Computed values

| crystal | symmetry | case | theory | computed bandgap [eV] | experiment |
|---|---|---|---|---|---|
| GeSiN2O | Cc | - | DFT (LDA) | 3.91 | - |
| Cu2CdSiSe4 | Pmn2_1 | +2% uniaxial strain along [100], other dimensions held | mBEEF | 0.84 | - |
| AlB3P4 | Cm | +1.6% biaxial strain in the (010) plane | hybrid DFT (HSE06) | 1.10 | - |
| Cs2MgI3Br | Immm | - | vdW-DF-C09 | 2.88 | - |
| CaMoO4 | I41/amd | - | hybrid DFT (HSE06) | 5.27 | CaMoO4 (I41/a): band gap 4.76 eV (single crystal, optical absorption edge) |
| HfTiGe4 | Amm2 | +2.4% biaxial strain in the (001) plane | HISS+SOC | 0.00 | - |
| Bi2O2Se | I4/mmm | +1.5% uniaxial strain along [001], other dimensions held | WC | 0.42 | - |
| YZrF6 | Fm-3m | +1.5% uniaxial strain along [110] | hybrid DFT (HSE06) | 0.00 | - |
| LaAlSeS | Pm | +0.8% biaxial strain in the (001) plane | DFT (LDA) | 0.27 | - |
| ScAlO3 | P2_1/m | -1.5% biaxial strain in the (100) plane | DFT (r2SCAN) | 5.43 | - |
| Hg3In3As2PSe3 | Cm | - | AM05 | 0.00 | - |
| RbKAlF5 | Pmmm | +1.5% shear strain between [010] and [100] | hybrid DFT (HSE06) | 8.45 | - |
| Sc2AlN3 | Immm | at 2.5 GPa | evGW@r2SCAN | 1.90 | - |
| Ag2AuTeSe3Br | Cm | - | TASK | 0.85 | - |
| In3GaAlN5 | R3m | +1.5% biaxial strain in the (10-10) plane | B3LYP | 1.40 | - |
| NaICl2 | C2/c | +2% biaxial strain in the (001) plane | DFT (r2SCAN) | 1.84 | - |